First-principles data

| crystal | symmetry | system | theory | remark | result | experimental value |
|---|---|---|---|---|---|---|
| B1 yttrium mononitride | - | - | PET-MAD-S 1.6 (machine-learned potential) | - | cell volume per atom 14.8 Å^3/atom | volume 14.65 Å³/atom (diffraction) |
| Al₉Mo₄NiRu₂ | P4mm, #99 | at the lattice parameters of Ti₄Ru₂NiAl₉ | optB86b-vdW | - | computed band gap E_g 0.00 eV | - |
| ordered VSi₀.₅Ge₀.₅ | Pmmm, #47 | - | PET-OMAD-S (machine-learned potential) | without LO-TO splitting | maximum zone-center phonon frequency (no LO-TO splitting) 391 cm^-1 | - |
| C20H19NO4 | P-1 | -3.6% biaxial strain in the (010) plane, other dimensions held | LDA | doubtful | harmonic mean of the directional hole effective masses 3.349 m_e | - |
| CdIn₄P₄S | R3m, #160 | +2% biaxial strain in (0001), no Poisson relaxation | HSE06 | - | computed minimum direct band gap 1.160 eV; total energy per atom referenced to zero strain 9.965 meV atom⁻¹; average in-plane stress (tensile positive) 3.026 GPa | - |
| L12 TiCo3 | Pm-3m | +1.5% uniaxial strain along [111] | PBEsol+SOC | - | net magnetic moment μ 0.64 Bohr magnetons per atom | - |
| Ti2Co2Al | Immm | - | SevenNet-0 (machine-learned potential) | without LO-TO splitting | maximum zone-center phonon frequency (no LO-TO splitting) 337 cm^-1 | - |
| CrRu₅Si₄ | P4/mmm, #123 | - | PET-OMat-S (machine-learned potential) | not the ground state | ΔH_f -0.50 eV/atom | - |
| InPt₃ | I4/mmm, #139 | - | PBEsol | - | bulk modulus 223 GPa | - |
| scheelite-type barium molybdate | - | -3% strain applied along the [100] axis | PET-MAD-S 1.6 (machine-learned potential) | - | total energy per atom referenced to zero strain 2.386 meV atom⁻¹; longitudinal stress in uniaxial tension (+) or compression (−) -1.464 GPa | - |
| MnSnS4 | P2/m | spins ferromagnetic | rev-vdW-DF2 | - | ΔH_f -0.56 eV/atom | - |
| InF3 | Pm-3m | - | GW (G0W0 from PBE) | - | computed minimum direct band gap 8.335 eV | InF3 (R-3c): band gap 8.2 eV |
| CoCu₂ | P3̄m1, #164 | under biaxial strain of +1.5% in the (0001) plane | r2SCAN | - | computed band gap E_g 0.00 eV | - |
| ordered BaZn₃.₅Cd₀.₅ | P4̄m2, #115 | +2% strain applied along the [110] axis | r2SCAN | - | lattice parameter a 4.541 Å; c 11.05 Å; theoretical density 6.162 g cm⁻³; nearest-neighbor distance averaged over all atoms 2.814 Å; minimum first-shell coordination distance d_min of Ba 3.431 Å; largest Ba–ligand distance in the first coordination shell 3.932 Å | - |
| CaNb₂O₈Zr | I4̄m2, #119 | shear strain of +3% between the [110] and [001] directions | PBEsol | - | median photon energy hν for optical transitions 7.430 eV; total energy per atom referenced to zero strain 0.961 meV atom⁻¹; shear stress 0.756 GPa | - |
| Cr₂Mo₄Nb₃ | P3̄m1, #164 | - | r2SCAN | - | ΔH_f 0.09 eV/atom | - |
| BaAl₂O₄ (barium monoaluminate) | P6₃22, #182 | under biaxial strain of +2.4% in the (0001) plane | PBE0 | - | computed minimum direct band gap 6.252 eV | unstrained BaAl2O4 (P63): band gap 5.8 eV (approximate) |
| Ga₂Hf₂Nb | P4/mbm, #127 | - | PBEsol | - | computed band gap E_g 0.00 eV | - |
| Al₃GaP₂Sb₂ | Amm2, #38 | -1% strain applied along the [001] axis | PBEsol | - | cell volume per atom 24.3 Å^3/atom | - |
| La2Au6Tl | P-3m1 | on the lattice of La2Au6Al | r2SCAN | - | C33 170.6 GPa; C44 38.37 GPa; Voigt-Reuss-Hill Poisson ratio ν_VRH 0.419; longitudinal sound speed in the polycrystalline material 3.259 km/s; transverse acoustic velocity v_T in polycrystalline form 1.216 km/s; elastic-constant Debye temperature T_D 147.3 K | - |
| L12 FePd3 | Pm-3m | -1.6% uniaxial strain along [110] | LDA | - | cell volume per atom 13.5 Å^3/atom | - |
| NiPt | Pmmn, #59 | uniaxially strained by +2% along [001], zero transverse strain | PBEsol | - | electronic DOS in a window of about ±0.2 eV centered on the Fermi energy 1.570 states/eV per atom; electron spin polarization in an energy window around E_F -58.08 %; maximum site-projected spin moment 0.748 μB; magnetocrystalline anisotropy energy (positive for an easy axis) 0.572 meV atom⁻¹; K_u 6.944 MJ/m³; orbital magnetic moment μ_L of the most magnetic species 0.026 μB | unstrained Ni0.5Pt0.5 (alloy, Fm-3m): ordered moment 0.28 μB (for Ni, magnetic diffuse neutron scattering) |
| NbTa₂W₅ | Fmm2, #42 | - | SOGGA | - | electronic DOS in a window of about ±0.4 eV centered on the Fermi energy 0.520 states/eV per atom; energy per atom referenced to the I4/mmm atomic arrangement 6.665 meV atom⁻¹ | - |
| CMoSi₂TaY₂ | Cm, #8 | - | LDA | - | electronic DOS in a window of about ±0.2 eV centered on the Fermi energy 0.422 states/eV per atom | - |